When RbHCl2 (space group No. 140) is calculated with r2SCAN+D4, the low-frequency dielectric constant is 7. When calcium bismuth oxide (CaBi2O6) (space group No. 162) is calculated with HSE06 hybrid DFT, the softest optical mode frequency at q = 0 (negative if unstable) is 79.97 1/cm. We ran HSE06 hybrid DFT on Mg2SeTe (space group I-42d) and found that its calculated band gap is 3.2 eV. When TiSb2O6F2 (space group No. 147) is calculated with HSE06+D3, the cell volume per atom is 16 A^3/atom. We ran HSE06 hybrid DFT on B2Al4P5As (space group No. 156) and found that its calculated band gap is 1.4 eV. When SnV3 (Pm-3n) is measured, the volume is 15.44 Å³/atom (diffraction). We ran DFT-LDA on A15 SnV3 (space group No. 223) and found that its cell volume per atom is 14 A^3/atom. We ran PET-OMat-S (machine-learned potential) on Mo2Si3C5 (space group R3m) (-1% biaxial strain in the (0001) plane) and found that its softest optical mode frequency at q = 0 (negative if unstable) is 63.79 1/cm. When Sr2MgAg (space group R3m) is calculated with PET-OMat-S (machine-learned potential), the isotropic shear modulus μ (Hill approximation) is 6.84 GPa, the Hill Young's modulus E_H is 18.15 GPa, the C11 is 33.28 GPa, the C12 is 16.98 GPa, the C13 is 12.73 GPa and the C33 is 17.20 GPa. We ran DFT (PBEsol) on hafnium zirconium nitride (Hf2ZrN) (space group No. 71) and found that its E_f is -1.0 eV/atom. When intermetallic LaAg2Al2 (space group No. 139) (under biaxial strain of +0.75% in the (110) plane) is calculated with DFT (PBEsol), the DOS within ~0.2 eV of E_F is 0.659 states/eV per atom, the strain energy is 0.844 meV atom⁻¹ and the mean biaxial stress (tension positive) is 0.822 GPa. When CdInBiTe (space group R3m) (on the lattice of CdInSbTe) is calculated with DFT (PBEsol), the calculated band gap is 0.0 eV. When MgCdZnS3 (space group R3m) is calculated with HSEsol, the calculated lowest direct bandgap is 2.818 eV. When intermetallic V2Ru2CoPt3 (space group No. 69) is calculated with r2SCAN meta-GGA, the mass per unit volume is 14.54 g/cm³, the avg. NN distance r_NN is 2.632 Å, the lattice parameter a is 7.416 Å, the unit cell dimension b is 7.470 Å, the c-axis length is 7.819 Å and the mean separation ⟨d⟩ between platinum and its 12 closest neighbors is 2.676 Å. When intermetallic MnPt2Ni2 (space group No. 12) is calculated with HISS (remark: doubtful), the cell volume per atom is 14 A^3/atom. When intermetallic CaPtCu4 (space group No. 187) is calculated with TM, the E_f is -0.2 eV/atom. We ran DFT-LDA on CoAu5 (space group Cmmm) (remark: not the ground state) and found that its net spin moment is 0.3 μB/atom. We ran GLLB-SC on AgCs2SbCl6 double perovskite and found that its calculated lowest direct bandgap is 3.371 eV. We ran r2SCAN meta-GGA on Sc2Sr3O5Se (space group No. 123) (remark: doubtful) and found that its average electron effective mass is 0.54 m_e. We ran r2SCAN+D3(BJ)+SOC on Ca3SbIBr2 (space group No. 123) and found that its m_h* (harmonic average over directions) is 0.310 m_e. When CaGeF6 (space group No. 225) (pressurized to 4 GPa) is calculated with r2SCAN meta-GGA, the low-frequency dielectric constant is 4. When ScPt2Zn (space group I4/mmm) is calculated with HISS, the calculated band gap is 0.0 eV. When titanium hafnium carbide (Ti4HfC4) (space group No. 87) is calculated with MACE-MPA-0 (machine-learned potential), the compression modulus is 225 GPa. When ordered Zr0.5Ti0.5C (space group No. 164) is calculated with PET-OMat-S (machine-learned potential), the softest optical mode frequency at q = 0 (negative if unstable) is 132.5 1/cm. When ZrCu5 (space group F-43m) is calculated with WC, the DOS within ~0.2 eV of E_F is 0.556 states/eV per atom.